compound	symmetry	method	result	experimental value
As1 Bi1 Ir2 S2	P2_1, #4	hybrid DFT (HSE06)	computed direct band gap 1.98 eV	-
Na4 O4 Sn1	P-1, #2	DFT (PBE)	ρ 3.26 g/cc; decomposition energy ΔEd (compound minus competing phases) -9 meV atom⁻¹; cohesion energy 3.77 eV per atom	-
double perovskite Ba2NiOsO6	-	DFT (r2SCAN)	net magnetization 0.40 μ_B/atom	Ba2NiOsO6 (P-3m1): saturation moment per atom 0.071 μB (powder, 5 K, SQUID isothermal magnetization)
In5 Rh1 Sm1	P4/mmm, #123	DFT (r2SCAN)	ΔHf -0.57 eV per atom	-
SiB2O5	I-4	DFT (r2SCAN)	ρ 1.09 g/cc; decomposition energy ΔEd (compound minus competing phases) 66 meV atom⁻¹; cohesion energy 6.56 eV per atom	-
Cu1 Fe1 Se2 Tl1	I-4m2, #119	a test of r²SCAN's magnetic order (no splitting calculated)	mean AM spin splitting at the HSE06 level 0.000 eV	-
KTe	P-62m	r²SCAN+rVV10	ΔHf -0.99 eV per atom	-
K1 O4 Re1	I4_1/a, #88	r²SCAN+rVV10	ρ 4.91 g/cc; decomposition energy ΔEd (compound minus competing phases) -206 meV atom⁻¹; cohesion energy 5.45 eV per atom	density 4.68 g/cm³ (tetragonal)
Ag2 I3 K1	P2_1/m, #11	HSEsol	ΔHf -0.76 eV per atom	-
Br1 Nb1 Se1	R3m, #160	DFT (r2SCAN)	ρ 5.75 g/cc; decomposition energy ΔEd (compound minus competing phases) 3 meV atom⁻¹; cohesion energy 4.53 eV per atom	-
Ag1 Cl6 Cs2 Mo1	Fm-3m, #225	DFT (PBE)	ΔHf -1.31 eV per atom	-
La3Mn2N5	Immm	DFT (r2SCAN)	ρ 6.78 g/cc; cohesion energy 5.41 eV per atom; electronic density of states at the Fermi level N(EF) 0.18 per eV per atom	-